Simulation summary

zinc-blende ZnSe; DFT-HSE06; theoretical minimum direct band gap 2.33 eV; theoretical band gap including spin-orbit coupling 2.19 eV; ρ 5.17 g/cc; E_compound − E_competing phases -540 meV atom⁻¹; vs lab value: band gap = 2.6 eV (300 K), band gap = 2.67 eV (cubic, 300 K), density = 5.27 g/cm³ (300 K)
KTbSe4 (space group #125); DFT-HSE06 (remark: 4f levels left out); theoretical minimum direct band gap 2.18 eV
orthorhombic PrGaO3; DFT-HSE06 (remark: 4f levels left out); theoretical minimum direct band gap 5.56 eV
Ti6Ga2O (space group Fm-3m); DFT-HSE06; theoretical minimum direct band gap 0.37 eV; theoretical band gap including spin-orbit coupling 0.31 eV
ordered Mg0.5Hg0.5O (space group #166); B3LYP; theoretical minimum direct band gap 4.16 eV; theoretical band gap including spin-orbit coupling 3.63 eV; ρ 7.70 g/cc; E_compound − E_competing phases 13 meV atom⁻¹
Cu2GeTe2S (space group Cc); DFT-HSE06; theoretical minimum direct band gap 0.65 eV
K2HoF5 (space group #62); DFT-HSE06 (remark: 4f levels left out); theoretical minimum direct band gap 9.35 eV
AgZn2BO4 (space group #121); HSEsol; theoretical minimum direct band gap 3.07 eV; theoretical band gap including spin-orbit coupling 2.03 eV; ρ 6.41 g/cc; E_compound − E_competing phases 47 meV atom⁻¹
BiOS (space group I4/mmm); r2SCAN+D4; theoretical minimum direct band gap 1.23 eV
Ga5P3Te3 (space group Cc); DFT-HSE06; theoretical minimum direct band gap 0.93 eV; ρ 5.01 g/cc; E_compound − E_competing phases 38 meV atom⁻¹
BPS4 (space group #23); DFT-HSE06; theoretical minimum direct band gap 3.27 eV; vs lab value: BPS4 (alloy, Ibam): band gap = 3.3 eV (UV-vis-NIR spectroscopy)
VB2O4 (space group #15); DFT-HSE06; theoretical minimum direct band gap 4.90 eV; ρ 4.07 g/cc; E_compound − E_competing phases -9 meV atom⁻¹
Ge3P4 (space group #215); DFT-HSE06; theoretical minimum direct band gap 0.81 eV
SrPb3S4 (space group #221); DFT-HSE06; theoretical minimum direct band gap 0.90 eV
NaBr (space group #194); DFT-HSE06; theoretical minimum direct band gap 5.19 eV; vs lab value: NaBr (NaCl structure, Fm-3m): band gap = 7.5 eV (approximate value)
Zn2Ta2O7 (space group #12); DFT-HSE06; theoretical minimum direct band gap 5.26 eV
Rb2SnSb2Se6 (space group #147); DFT-r2SCAN; theoretical minimum direct band gap 1.21 eV
AgCu2AsS4 (space group I-42m); DFT-HSE06; theoretical minimum direct band gap 1.46 eV; theoretical band gap including spin-orbit coupling 1.45 eV; ρ 4.60 g/cc; E_compound − E_competing phases 2 meV atom⁻¹
Rh7VSe36Cl24 (space group #1); DFT-HSE06; theoretical minimum direct band gap 2.40 eV
Zn2InSbO6 (space group #146); DFT-HSE06; theoretical minimum direct band gap 3.06 eV; theoretical band gap including spin-orbit coupling 3.06 eV
SrCaYBiO6 (space group P-1); DFT-HSE06; theoretical minimum direct band gap 4.00 eV; theoretical band gap including spin-orbit coupling 3.85 eV
YScN2 (space group #166); DFT-HSE06; theoretical minimum direct band gap 1.70 eV; theoretical band gap including spin-orbit coupling 0.93 eV; ρ 5.21 g/cc; E_compound − E_competing phases 58 meV atom⁻¹
Ba2OTe (space group P4/nmm); DFT-HSE06; theoretical minimum direct band gap 2.64 eV; theoretical band gap including spin-orbit coupling 2.39 eV; ρ 5.40 g/cc; E_compound − E_competing phases -44 meV atom⁻¹; vs lab value: optical gap = 3.0 eV (approximate value), optical gap = 2.93 eV (for light polarised perpendicular to c, at an unstated temperature, by optical absorption, on a thin flake of a single crystal)
Pb4(CO3)Cl6·H2O (space group #11); DFT-HSE06; theoretical minimum direct band gap 4.70 eV
AgGaTe2 (space group #122); DFT-HSE06; theoretical minimum direct band gap 1.18 eV; theoretical band gap including spin-orbit coupling 0.96 eV; vs lab value: band gap = 1.32 eV (chalcopyrite, 300 K), band gap = 1.31 eV (chalcopyrite, 300 K, direct)
BiAsTeSe2 (space group R3m); DFT-HSE06; theoretical minimum direct band gap 0.69 eV
ScGeTe3 (space group #148); DFT-HSE06; theoretical minimum direct band gap 1.57 eV; theoretical band gap including spin-orbit coupling 0.83 eV
AlSiCN (space group #26); DFT-HSE06; theoretical minimum direct band gap 4.36 eV; ρ 3.25 g/cc; E_compound − E_competing phases 32 meV atom⁻¹
LiAlSe2 (space group #122); DFT-HSE06; theoretical minimum direct band gap 3.93 eV; theoretical band gap including spin-orbit coupling 3.84 eV; vs lab value: LiAlSe2 (Pna21): band gap = 3.6 eV (powder, optical band gap)
MgAl2GeN4 (space group Pmn21); DFT-r2SCAN; theoretical minimum direct band gap 4.08 eV
NaZn2GaSe4 (space group #121); DFT-HSE06; theoretical minimum direct band gap 2.43 eV
MgGa2SnAs4 (space group #82); r2SCAN+rVV10; theoretical minimum direct band gap 0.62 eV